With DFT-PBE, we obtain for trigonal LuCuNCl (P3m1) a cell volume per atom of 17.8 Å³/atom.

With SevenNet-l3i5 (machine-learned potential), we obtain for monoclinic Pb2ZrHfO6 (Cm) a cell volume per atom of 15.0 Å³/atom.

With PET-OMat-S (machine-learned potential), we obtain for Cs2Mg3N2S (P6/mmm) a cell volume per atom of 33.0 Å³/atom.

Calculations on rock-salt RbBr (Fm-3m) (+2% biaxial strain in the (001) plane) with PBE+D3(BJ) yield a cell volume per atom of 42.6 Å³/atom. Measurements on unstrained RbBr (Fm-3m) find a volume of 40.65 Å³/atom (diffraction).

Calculations on rhombohedral LaBiFe2O6 (R3) (spin-polarized, FM) with DFT-PBEsol (remark: doubtful) yield a cell volume per atom of 11.3 Å³/atom.

Calculations on tetragonal ordered Hf0.5Zr0.5O2 (P4/nbm) with DFT-PBE yield a cell volume per atom of 11.2 Å³/atom.

Calculations on hexagonal BaAlGaO3Cl2 (P-62c) with DFT-PBEsol yield a cell volume per atom of 16.4 Å³/atom.

With DFT-r2SCAN, we obtain for perovskite RbMnF3 (Pm-3m) (+0.8% biaxial strain in the (001) plane) a cell volume per atom of 15.2 Å³/atom.